First-principles data

ordered W0.5Mo0.5Te2 (Pmmn), atomically thin sheet, 1L | r2SCAN (remark: doubtful: it includes the strain energy of another functional's geometry) | enthalpy of formation -0.2 eV per atom
WMo3Se4Te4 (P-6m2) | r2SCAN+rVV10 (remark: doubtful: it includes the strain energy of another functional's geometry) | enthalpy of formation -0.4 eV per atom
ordered Sn0.25Si0.25Ge0.5SSe (Pm) | PBE+D3(BJ) | enthalpy of formation -0.3 eV per atom
Cu1 O4 Sn3 (I4mm) | rev-vdW-DF2 | enthalpy of formation -1.2 eV per atom
Ge2 Ni1 Pt1 (Pmn21) | WC (remark: doubtful: it includes the strain energy of another functional's geometry) | enthalpy of formation -0.4 eV per atom
O6 Si2 Zr1 (C222) | PBE (remark: doubtful: it includes the strain energy of another functional's geometry) | enthalpy of formation -2.9 eV per atom
ordered MgSn0.5Si0.5N2 (P21) | MACE-MPA-0 (machine-learned potential) | enthalpy of formation -0.8 eV per atom
SiC (P3m1) | PET-OMat-S (machine-learned potential) | enthalpy of formation -0.1 eV per atom; vs experiment: SiC (phase not stated): formation enthalpy = -15 kcal/mol (298 K)
Os1 Zr1 (Pm-3m) | PBE | enthalpy of formation -0.5 eV per atom
ordered MoS0.5Se0.75Te0.75 (Pm) | PBE (remark: doubtful: it includes the strain energy of another functional's geometry) | enthalpy of formation -0.4 eV per atom
O6 Pb1 Sr2 Ti1 (I4/m) | PBEsol | enthalpy of formation -2.5 eV per atom
Al1 Ga1 O4 Pb1 (Cc) | PBEsol | enthalpy of formation -2.1 eV per atom
Nb2Mo2S3Se2Te3 (Pm) | rev-vdW-DF2 | enthalpy of formation -0.7 eV per atom
Heusler Co2MnGa | PET-OMat-S (machine-learned potential) | enthalpy of formation -0.3 eV per atom; vs experiment: formation enthalpy = -120 kJ/mol (powder, 298 K, high-temperature direct synthesis calorimetry)
ordered W0.5Mo0.5Si2 (Cmmm) | optB88-vdW (remark: doubtful: it includes the strain energy of another functional's geometry) | enthalpy of formation -0.3 eV per atom
In6Ga2BAl3Sb12 (P1) | PBEsol | enthalpy of formation 0.0 eV per atom